Calculated properties

γ-copper(I) iodide by r²SCAN → hole conductivity effective mass (directional harmonic mean) 0.479 mₑ; vs experiment: hole mass 1.4 m_e (from emission band temperature shift, exciton-electron collision emission)
YGaN2 (yttrium gallium nitride) [P-4m2, no. 115], under biaxial strain of +1.5% in the (110) plane, other dimensions fixed by PW91 → hole conductivity effective mass (directional harmonic mean) 1.553 mₑ, elastic strain energy 5.348 meV atom⁻¹, avg. in-plane stress (+ = tension) 3.687 GPa
SnS2 (tin disulfide) [I-42d, no. 122] by AM05 → hole conductivity effective mass (directional harmonic mean) 0.598 mₑ
O3-sodium cobalt oxide, ε_biax = -0.5% in the (0001) plane by DFT-LDA (remark: doubtful) → hole conductivity effective mass (directional harmonic mean) 3.494 mₑ
2H-zinc sulfide by GGA-PBEsol → hole conductivity effective mass (directional harmonic mean) 0.426 mₑ, arithmetic mean of the Voigt and Reuss shear moduli 33.88 GPa, VRH-averaged elastic modulus E 88.97 GPa, elastic stiffness c11 127.0 GPa, elastic stiffness c12 60.71 GPa; vs experiment: hole mass 0.49 m_e (in the basal plane, top), shear modulus 33.3 GPa (single crystal), Young's modulus 87.3 GPa (single crystal), C11 122 GPa (single crystal, ultrasonic), C12 60 GPa (wurtzite (2H), single crystal, 298 K)
defect chalcopyrite HgGa2Te4 [I-4] by r2SCAN+D3(BJ) → hole conductivity effective mass (directional harmonic mean) 0.214 mₑ
In4SbP3 [P-43m, no. 215] by mBJ → hole conductivity effective mass (directional harmonic mean) 0.185 mₑ
InAl2PAs2 [I-4m2, no. 119], ε_biax = -0.75% in the (001) plane by DFT-LDA → hole conductivity effective mass (directional harmonic mean) 0.205 mₑ, elastic strain energy 0.875 meV atom⁻¹, avg. in-plane stress (+ = tension) -0.817 GPa
Li2O [Fm-3m], at 5 GPa by GGA-PBEsol (remark: doubtful) → hole conductivity effective mass (directional harmonic mean) 1.329 mₑ
Al2GaP2As [I-4m2, no. 119] by r²SCAN → hole conductivity effective mass (directional harmonic mean) 0.284 mₑ
CaCAs2 [R-3m] by DFT-LDA → hole conductivity effective mass (directional harmonic mean) 0.149 mₑ, elastic stiffness c11 34.74 GPa, elastic stiffness c12 26.97 GPa, elastic stiffness c13 32.70 GPa, elastic stiffness c33 78.63 GPa
ScYGaN3 (scandium yttrium gallium nitride) [P3m1, no. 156], with the lattice vectors of ScInGaN3 by GGA-PBE → hole conductivity effective mass (directional harmonic mean) 0.613 mₑ